First-principles data

formula, space group, system, method, remark, energy of formation [eV per atom], observed
Ag9Cu, P4/m, -, AM05, doubtful: it includes the strain energy of another functional's geometry, 0.0, -
CaMg2MnSe4, Fmmm, -, DFT-PBEsol, doubtful: it relaxed to a cell whose proportions differ from the given one's by over 8%, -1.2, -
Ga2Bi2Te5, P-3m1, -, r2SCAN+rVV10, -, -0.2, -
C20H12N4S4, C2/c, -, PET-MAD-S 1.6+D3(BJ) (machine-learned potential), -, 0.0, -
η-AuSn4, Ccce, starting from the Aba2 structure, DFT-PBEsol, -, -0.1, "AuSn4 (Aea2): formation enthalpy -39.5 kJ/mol, or -0.0819 eV per atom (by solution calorimetry)"
Fe2Ga, P-3m1, -, RPA@PBEsol, doubtful: it includes the strain energy of another functional's geometry, -0.1, -
SrRhO6Br, P312, -, DFT-PBEsol, doubtful: two programs disagree under PBEsol, -1.0, -
ZrSiO4, I4_1/amd, -, DFT (r2SCAN), -, -3.5, "formation enthalpy -2033.4 kJ/mol (zircon, 298 K)"
GaBiTe2, R-3m, -, DFT-PBEsol, -, -0.2, -
SnMo2S8, C2/m, -, rev-vdW-DF2, -, -0.3, -
Li3LuAs2, P-3m1, -, DFT-PBEsol, -, -1.0, -
V2Pt3, Immm, -, DFT (LDA), doubtful: it includes the strain energy of another functional's geometry, -0.6, -